Task: estimate the BEEF-vdW result for the Heusler ErPd2In (110) surface (4.7 Å film).
Answer: WF 3.3 eV

Task: estimate the DFT (r2SCAN) result for the Ir4InSe8 (001) surface (F-43m) (5.3 Å film).
Answer: WF 4.6 eV

Task: estimate the mTASK result for the YIr2B2 (010) surface (Fddd) (4.6 Å film).
Answer: WF 4.0 eV

Q: What does HISS give for the BaAg3Sb2 (110) surface (C2/m) (13.2 Å film)?
A: The WF is 3.6 eV.

Task: estimate the hybrid DFT (HSE06) result for the TiMn2Ga5 (100) surface (I4/mmm) (3.8 Å film) (remark: doubtful).
Answer: WF 4.3 eV

Q: What does DFT (r2SCAN) give for the Mg4Y3Cu2 (100) surface (C2/m) (7.7 Å film)?
A: The WF is 3.5 eV.

Q: What does DFT-PBEsol give for a (0001) film of TaAlSi (about 11 Å thick, with In for the outermost Al)?
A: The WF is 4.2 eV.

Task: estimate the DFT (r2SCAN) result for a slab cut parallel to the (010) plane of HfAuN (about 10 Å thick (on the ordered crystal's own axes), with Cu for the outermost Au).
Answer: WF 3.5 eV

Q: What does DFT-PBEsol give for a slab cut parallel to the (100) plane of AgCu7 (about 7 Å thick, with Ni for the outermost Ag)?
A: The WF is 4.6 eV.

Task: estimate the DFT-PBEsol result for the LuZn2 (110) surface (Imma) (9.1 Å film).
Answer: WF 3.5 eV

Q: What does vdW-DF3-opt1 give for the LaPd2Ga (10-10) surface (P63/mmc) (7.6 Å film)?
A: The WF is 3.6 eV.

Q: What does DFT-PBEsol give for the (10-10) surface of Fe5Sn (P-3m1) (3.5 Å film)?
A: The WF is 4.0 eV.

Task: estimate the DFT-PBEsol result for the Y3CoTe (110) surface (P21/m) (10.4 Å film).
Answer: WF 3.2 eV

Task: estimate the DFT (r2SCAN) result for the BaScAu (100) surface (P4/nmm) (9.6 Å film).
Answer: WF 2.5 eV

Task: estimate the DFT-PBEsol result for the Rh5NiIn6 (001) surface (P2/m) (6.8 Å film) (remark: doubtful: the k-mesh, or the interpolation on it, may be too coarse).
Answer: WF 4.7 eV

Task: estimate the DFT-PBEsol result for the (010) surface of MnFe3Co (Cmmm) (9.9 Å film).
Answer: WF 5.0 eV

Q: What does DFT-PBEsol give for the LaScPt2Ge2 (10-10) surface (P-3m1) (7.6 Å film)?
A: The WF is 4.7 eV.

Q: What does WC give for the (110) surface of YSc8 (I4/mmm) (6.9 Å film)?
A: The WF is 2.3 eV.

Q: What does DFT-PBEsol give for the AgCu4Zn5 (110) surface (P4/mmm) (4.0 Å film)?
A: The WF is 4.5 eV.

Q: What does DFT (LDA) give for a substitutional P impurity at the S site (P(S)) (site 1 of 2) in a sheet of Pt3TeS4Se (1 in 16) (remark: doubtful)?
A: The WF is 5.2 eV.

Task: estimate the TPSS result for a substitutional Pb impurity at the Sb site (Pb(Sb)) (site 2 of 4) in a sheet of Sb4Se3Te3 (1 in 8) (remark: doubtful).
Answer: WF 5.3 eV

Q: What does DFT (r2SCAN) give for a slab cut parallel to the (101) plane of Mg5PdAg4 (about 13 Å thick ({510} on the underlying cubic axes), with Au for the outermost Ag)?
A: The WF is 3.8 eV.

Q: What does r2SCAN+rVV10 give for the RbCrSe2 (11-20) surface (R-3m) (5.7 Å film)?
A: The WF is 3.6 eV.

Task: estimate the DFT (r2SCAN) result for the (110) surface of TiRhCuSn (F-43m) (8.8 Å film).
Answer: WF 4.4 eV

Q: What does DFT-PBEsol give for the CuAl5 (101) surface (P4/mmm) (10.9 Å film)?
A: The WF is 4.2 eV.

Task: estimate the DFT (r2SCAN) result for the platinum (110) surface (I4/mmm) (7.1 Å film).
Answer: WF 5.8 eV
In the lab, Pt (fcc, Fm-3m) shows a work function of 5.35 eV ((110) face).

Q: What does hybrid DFT (HSE06) give for the (11-20) surface of Pt2PdGe4 (R-3m) (4.0 Å film)?
A: The WF is 4.6 eV.

Task: estimate the optPBE-vdW result for the (001) surface of NbMo2 (I4/mmm) (19.1 Å film).
Answer: WF 4.1 eV

Task: estimate the DFT (LDA) result for the (11-20) surface of LuScO2 (R-3m) (3.5 Å film).
Answer: WF 2.9 eV

Task: estimate the DFT (r2SCAN) result for the MgTi2Mo (110) surface (P4/mmm) (11.4 Å film).
Answer: WF 4.3 eV

Task: estimate the DFT (r2SCAN) result for the Pt2ZnGe2 (11-20) surface (P-3m1) (8.6 Å film).
Answer: WF 4.5 eV

Q: What does hybrid DFT (HSE06) give for the Mg6La2Ge3 (10-10) surface (P-62m) (7.1 Å film)?
A: The WF is 3.7 eV.